DFT results

ordered In0.5Ga0.5Se0.5Te0.5 (R3m, rhombohedral), free-standing 2D crystal, thickness of 3 layers
functional: PBE+D3(BJ)
calculated E_g (direct): 0.173 eV

ordered PbS0.6Se0.2Te0.2 (R3m, rhombohedral), (11-20) surface, thickness t = 8.6 Å
functional: HSEsol
calculated E_g (direct): 1.696 eV

ordered In0.5Ga0.5N (R3m, rhombohedral), (11-20) surface, thickness t = 10.1 Å
functional: HSE06@PBE
calculated E_g (direct): 1.554 eV
lab value: In0.5Ga0.5N (alloy, wurtzite, P63mc): band gap = 1.75 eV (film, 295 K, optical absorption)

Sb2Se3 (Pnma, orthorhombic), free-standing 2D crystal, thickness of 2 layers
functional: PBE0@PBE
calculated E_g (direct): 1.960 eV
lab value: bulk Sb2Se3 (orthorhombic, Pnma): smallest direct gap = 1.17 eV (298 K)

wurtzite GaN, (10-10) surface, thickness t = 11.2 Å
functional: PBE0@PBE
calculated E_g (direct): 3.304 eV
lab value: bulk GaN (wurtzite, P63mc): band gap = 3.39 eV (298 K)

ordered Sn0.5Si0.5O2 (P-421m, tetragonal), (100) surface, thickness t = 6.8 Å
functional: HSE06@PBE
calculated E_g (direct): 3.704 eV

CdSn2O3 (C2/m)
functional: r2SCAN
calculated E_g (direct): 1.988 eV

yttrium protactinium oxide (YPaO4) (I41/amd, tetragonal), (110) surface, thickness t = 5.7 Å
functional: r²SCAN0
calculated E_g (direct): 5.330 eV